Computed values

With MACE-MPA-0 (machine-learned potential), we obtain for a (10-10)-oriented surface of ZrN in P63/mmc (thickness t = 5.5 Å) a surface energy of 1.99 J/m².
Calculations on the (100) surface of ScAlO3 in C2/m (10.6 Å film) with PBE yield a theoretical smallest direct gap of 3.559 eV.
With PW91, we obtain for a (11-20)-oriented surface of Al2PAs in R3m (thickness t = 13.8 Å) a theoretical band gap of 0.91 eV.
Calculations on Pb substituting for Ag in AgAl4 in P-6m2 (25% Pb) with PBEsol yield a density of states within about 0.4 eV of the Fermi level of 0.386 states/eV per atom.
With EAM (force field), we obtain for CoPd3Ni2 in C2/m a bulk modulus of 167 GPa.
Calculations on a neutral V_Ge center (site 2 of 2) in GeSi2N4 in Pm (supercell of 28 atoms) with PBEsol (remark: doubtful) yield a largest spin moment on one atom of 0.673 μB.
Calculations on RhCo2 in Immm with LDA yield a net magnetic moment of 1.08 μB per atom.
With r²SCAN, we obtain for a neutral V_Al center in Al4As3P in P-43m (32 atoms per supercell, pure elements as reference) a formation energy of 4.77 eV.
Calculations on Mg3Sb2P4 in P-43m with PBEsol yield a formation energy of -0.08 eV per atom.
Calculations on a neutral Si_Sn center (site 2 of 5) in Sn5Si in P-3m1 (36-atom supercell, Sn-rich conditions) with PBEsol yield a formation energy of -0.20 eV.
With r²SCAN, we obtain for a (111)-oriented surface of NiSi2 in Fm-3m (thickness t = 15.7 Å) (remark: doubtful: it includes the strain energy of another functional's geometry) a surface energy of 1.13 J/m².
Calculations on a (11-20)-oriented surface of HfTaNbC3 in P3m1 (thickness t = 9.5 Å) with r²SCAN yield a work function of 3.70 eV.
With PBE, we obtain for a Cl_C center in TiNbInC in P-6m2 (substitution level 1/8) a lattice constant a of 3.178 Å, a lattice constant c of 14.49 Å, a mean distance from the doped site to its 6 nearest neighbours of 2.347 Å and a change in volume per atom of 2.349 %.
Calculations on a Cl_O center in delafossite AgInO2 (substitution level 1/14) with SevenNet-l3i5 (machine-learned potential) yield a substitution energy of 1.55 eV.
Calculations on ScAl2InN4 in Pmmm with PBE (remark: doubtful: it includes the strain energy of another functional's geometry) yield an energy of mixing from Sc3InN4 and Al3InN4 in the Pmmm structure of 116.6 meV/atom.
With PBE, we obtain for the (11-20) surface of InBP2 in R3m (7.4 Å film) an electron affinity of 4.40 eV.
Calculations on a (110)-oriented surface of diamond-cubic Ge in Fd-3m (8.0 Å film with H-terminated surfaces) with rSCAN yield an ionization potential of 4.65 eV.
With PBE, we obtain for hexagonal BaTiS3 in P63/mmc a volume of 23.2 Å³ per atom. Measurements on it find a volume of 22.92 Å³/atom (diffraction).
Calculations on V2WC3 in P-62c with PBEsol yield a density of states within about 0.4 eV of the Fermi level of 0.761 states/eV per atom.
Calculations on an atomically thin sheet of GeP in C2/m (layer number N = 1) with PBE+D3(BJ) (remark: doubtful) yield a mean electron effective mass of 0.27 electron masses.
With r2SCAN+D3(BJ), we obtain for TiSnS3Se in P3m1 a lattice constant a of 3.583 Å and a lattice constant c of 23.83 Å.
With PET-OMAD-S (machine-learned potential), we obtain for Na8MgIn3Pb4 in P-6m2 a volume of 29.6 Å³ per atom.
With r2SCAN+D4, we obtain for a (110)-oriented surface of B3 BeTe (thickness t = 5.9 Å) a surface energy of 0.57 J/m².
With MACE-MPA-0 (machine-learned potential), we obtain for antifluorite Li2Se a volume of 18.5 Å³ per atom. As measured, it has a volume of 18.05 Å³/atom (diffraction).